Formula  Space group  System  experiment  Functional  Cell volume per atom [Å³/atom]
BaSr5SPo3Te2  Cm  -  -  GAM  41
CsBrF2  Pnnm  at 8 GPa  -  r2SCAN+D4  20
PbSnSe2  P4/mmm  -  -  rVV10  30
YSc3S4  Pm-3m  -  -  PBEsol  18
YScCTe  P-3m1  -  -  PET-MAD-S 1.6 (machine-learned potential)  20
Zn5S3Se2  I-4m2  -  -  PBEsol  20
TiAg2  P4/nmm  -  -  PET-OMat-S (machine-learned potential)  18
MgTi2O4  Fd-3m  +1% uniaxial strain along [001]  -  r2SCAN-L  11
PbWO3  Pm-3m  -  -  AM05  13
Ta5W4  P-3m1  -  -  HISS  17
Zr6AuP2  P-62m  -  -  PBEsol  19
In2Al2SbAs3  P-4m2  -  -  HSE06  27
Hg2SeTe  I-42d  -  -  PBEsol  32
GaS  Pnnm  -  GaS (P63/mmc): volume 21.57 Å³/atom (diffraction)  PBEsol  22
WNbSi2  P4mm  -  -  LAK  15
Ca2PbBr6  C2/m  +1.2% biaxial strain in the (001) plane  -  HSE06+D3(BJ)  33
Tl3AsSe3  R3m  at 1.5 GPa  Tl3AsSe3 (R3m) at ambient pressure: volume 28.50 Å³/atom (diffraction)  PBEsol  26
CsPbBr3  R-3c  -  CsPbBr3 (Pnma): volume 39.66 Å³/atom (293 K, diffraction)  MACE-MPA-0+D3(BJ) (machine-learned potential)  41
Ba2SrNSb  P4/mmm  -  -  HSE06  32
FeRh3Al2  P4/mmm  -1.5% uniaxial strain along [100]  -  optPBE-vdW  14
AgPO3  C2/m  -  AgPO3 (P21/c): volume 13.24 Å³/atom (293 K, diffraction)  r²SCAN  11
ZrPtGa  P6_3/mmc  -  -  PBEsol  17
Cd3Zn3SeTe5  P3m1  +2% uniaxial strain along [0001]  -  r²SCAN  31
K2CN2  C2/m  -  -  HSE06  18